Computed values

crystal; symmetry; system; theory; remark; result; observed
Sr3MgCdAs2Se2; R3m; -; r2SCAN+rVV10; -; formation energy -1.60 eV/atom; -
Sn9Ti3O16; C222, orthorhombic; -; r2SCAN; -; "shear modulus 18 GPa; elastic modulus (E) 50 GPa"; -
Sc4AuZn8Ag3O16; P-3m1, trigonal; -; r2SCAN; -; net magnetization 0.00 μB per atom; -
RuBiS; P213, cubic; (210) surface; r2SCAN; -; E_surf 0.69 J/m^2; -
Mo2WC2O2; R-3m, rhombohedral; (10-14) surface; r2SCAN; -; E_surf 3.01 J/m^2; -
AlReMo2; Fm-3m, cubic; (311) surface; r2SCAN; -; work function Φ 4.34 eV; -
MgIn3Te4; Pm-3m; -; r2SCAN+rVV10; -; net magnetization 0.00 μB per atom; -
AlGaMgO4; P4122, tetragonal; neutral O monovacancy; r2SCAN; -; vacancy-induced change in total magnetic moment 0.00 Bohr magnetons; -
La2YMgO5Cl; Pcca; -; r2SCAN+rVV10; -; net magnetization 0.00 μB per atom; -
CdMgCaTe3; Cc, monoclinic; (110) surface; r2SCAN+rVV10; -; E_surf 0.38 J/m^2; -
HfRb2Te3; P21/c, monoclinic; temperature: 300; r2SCAN+rVV10; -; "LTC in the direction of easiest heat flow at 300 K from the phonon Boltzmann equation at the r2SCAN level 0.58 W/(m·K); directionally averaged lattice thermal conductivity κl at 300 K for a monoisotopic composition (Peierls–Boltzmann equation, r2SCAN) 0.38 W/(m·K); fractional four-phonon contribution to the inverse lifetime of heat-carrying phonons at 300 K from Boltzmann transport theory at the r2SCAN level 14.1 %; phonon mean free path at 50% cumulative lattice thermal conductivity at 300 K (BTE, r2SCAN) 4.7 nm; lattice thermal conductivity κa at 300 K from r2SCAN BTE calculations 0.36 W/(m·K); lattice thermal conductivity along the b axis at 300 K (BTE, r2SCAN) 0.30 W/(m·K)"; -
PaInO3; Pm-3m, cubic; -; r2SCAN; -; formation energy -2.84 eV/atom; -
ZnCaOS; P63mc, hexagonal; (20-21) surface; r2SCAN; may be polar; E_surf 0.83 J/m^2; -
CsMg6Hf11Cd3ZnB30; P31m; -; r2SCAN; -; "Wulff-averaged surface energy 0.60 J/m^2; Wulff area fraction of the main facet family 81 %; degree of flatness of the equilibrium particle shape 8.23; elongation ratio of the Wulff shape 1; sphericity of the Wulff shape 0.49"; -
alpha-Ga2O3; R-3c, rhombohedral; -; HSE06; -; volume per atom 9.6 Å^3/atom; Ga2O3 (C2/m): volume = 10.44 Å³/atom (273 K, diffraction)
SbAs3O9; P21/c; -; r2SCAN; -; "energy gain upon hole self-trapping 0.99 eV; hole polaron level depth (ε_pol − E_VBM) 2.01 eV"; -